[r2SCAN+SOC] Au₂PbP₂ [Cmcm] (remark: doubtful: it includes the strain energy of another functional's geometry): formation energy = -0.18 eV per atom
[PBEsol] Sc₂InGaSiO₈ [Cm]: formation energy = -2.55 eV per atom
[PBEsol] GeHf₅N₈ [F-43m]: formation energy = -1.48 eV per atom
[SevenNet-0 (machine-learned potential)] cubic perovskite potassium niobate: formation energy = -2.47 eV per atom; vs observed: KNbO3 (orthorhombic perovskite, Amm2): formation enthalpy = -1336 kJ/mol (powder, 298 K, oxide melt solution calorimetry with thermochemical cycle)